{"compound": "vacancy-ordered double perovskite Cs₂TeBr₆", "space_group": "Fm-3m", "method": "r²SCAN with spin-orbit coupling", "energy gap from the r2SCAN meta-GGA with spin-orbit interaction [eV]": 2.03, "expt.": "optical gap = 1.9 eV (powder, absorption edge)"}